Within Meep, on r2SCAN, tetragonal SrThOs4Si4 in P4/mmm is found to have a contrast of the mask's dense lines of 95.6 % and a mask's difference in best focus between two pitches of 5.8 nm.
Within HSE06, monoclinic YTe2 in C2/m is found to have a theoretical band gap of 0.80 eV.
A (110)-oriented surface of Heusler Ru2FeSi was studied in r²SCAN, where its work function equals 4.66 eV.
PbSnGe2Te4 in Cm was studied in r2SCAN+rVV10, where its magnetic moment equals 0.00 μB/atom.
orthorhombic FeNiAl2 in Pmmm was studied in r²SCAN, where its formation energy equals -0.44 eV/atom. Experiment gives AlFe0.5Ni0.5 (alloy, Pm-3m) a formation enthalpy of -89 kJ/mol (high-temperature direct synthesis calorimetry).
Within r²SCAN, tetragonal BaLaC4 in I41/amd is found to have a density of 4.57 g/cm³, an energy above competing phases of 83 meV/atom, a cohesive energy of 6.22 eV/atom and a states at Fermi level of 0.19 per eV per atom.
rhombohedral MgAl2SiO6 in R3 was studied in r²SCAN, where its density equals 3.95 g/cm³, its energy above competing phases equals 112 meV/atom and its cohesive energy equals 6.14 eV/atom.
cubic Tl4PbBi3 in Im-3m was studied in r²SCAN, where its formation energy equals 0.10 eV/atom.
rhombohedral SnSb2Te4 in R-3m was studied in r2SCAN+rVV10, where its shear modulus equals 23 GPa and its Young's modulus equals 55 GPa.
Within r2SCAN+rVV10, a (100)-oriented surface of triclinic TlHg3Cd3SnAs3Se12 in P1 is found to have a surface energy of 0.42 J/m2.
Within perturbation theory (r2SCAN), orthorhombic BiCuSe2 in Pnma (temperature: 600, bands: hse06, carriers: electrons, doping: 19) is found to have an electronic permittivity, as AMSET was given it of 15.8.
Within r²SCAN, a (101)-oriented surface of tetragonal PdPtS2 in P42/m is found to have a surface energy of 1.06 J/m2.
orthorhombic Ag2MgSiS4 in Pmn21 was studied in r²SCAN, where its shear modulus equals 17 GPa and its Young's modulus equals 47 GPa.
orthorhombic BaGa4Te7 in Pmn21 was studied in HSE06, where its theoretical least direct gap equals 1.64 eV and its theoretical band gap with spin-orbit coupling equals 1.40 eV.
Within r²SCAN, cubic LiScNiGa in F-43m (spin-orbit: if heavy) is found to have a resistivity at 300 K of a square wire 8 nm wide in r2SCAN, with any correction for spin-orbit coupling of 58.3 μΩ cm.
Within a learned potential, on a structure that the potential relaxed and DFT didn't, orthorhombic Tb2BeAl2B7 in Amm2 is found to have a volume by a learned potential, on a structure that it relaxed and DFT didn't of 10.50 Å³ per atom, a formation energy by a learned potential, on a structure that it relaxed and DFT didn't of -0.457 eV per atom and an energy above rivals by a learned potential, on a structure that it relaxed and DFT didn't of 38 meV per atom.
trigonal Al2Si7C7N2 in P3m1 was studied in DD-r2SCANH, where its excess of the least direct gap over the band gap by DD-r2SCANH equals 1.37 eV.
Within r²SCAN, a (001)-oriented surface of orthorhombic KBa3O2 in Pmmn is found to have a work function of 2.20 eV.
NdBi2 in Cmcm was studied in r2SCAN+rVV10, where its highest plasma frequency of any direction equals 6.03 eV and its difference between the highest and the lowest plasma frequency equals 2.47 eV.
Within at 0 K, r2SCAN, tetragonal KTaSi2O7 in P4bm is found to have a largest clamped Pockels coefficient r of 18.55 pm/V, a clamped n³r in the best direction of 101.6 pm/V and a largest clamped n³r over the permittivity along the field of 10.20 pm/V.
Within r2SCAN+U, trigonal ScAl2MoO6 in P-3m1 is found to have a bulk modulus of 216 GPa.
orthorhombic MgCrRhO4 in Imma was studied in r2SCAN+U, where its bulk modulus equals 188 GPa.
orthorhombic LiHgGaTe3 in C2221 was studied in r2SCAN+rVV10, where its density equals 5.88 g/cm³, its energy above competing phases equals 6 meV/atom and its cohesive energy equals 2.68 eV/atom.
rhombohedral Li2MgGe2Te2Se2 in R-3m was studied in r2SCAN+rVV10, where its theoretical least direct gap equals 1.67 eV.